Benchmark for PbFCl-type PrOCl (P4/nmm)

Lattice constant c
- calculated, GGA-PBE: 6.899 Å
- lab: 6.81 Å (powder X-ray diffraction)

Lattice constant a
- calculated, GGA-PBE: 4.047 Å
- lab: 4.053 Å
- lab: 4.051 Å (PbFCl type)

Volume
- calculated, PET-OMat-S (machine-learned potential): 19.3 Å³/atom
- calculated, r²SCAN: 19.05 Å³/atom
- calculated, GGA-PBE: 18.83 Å³/atom
- calculated, r2SCAN+rVV10: 18.83 Å³/atom
- lab: 18.63 Å³/atom (diffraction)

Formation energy
- calculated, r2SCAN+rVV10: -3.443 eV/atom
- calculated, r²SCAN: -3.386 eV/atom
- lab: -1014 kJ/mol, or -3.503 eV/atom (formation enthalpy, 298 K)
- lab: -1014 kJ/mol, or -3.502 eV/atom (formation enthalpy, powder, average of published experimental values)
- lab: -242 kcal/mol, or -3.5 eV/atom (formation enthalpy, 298 K)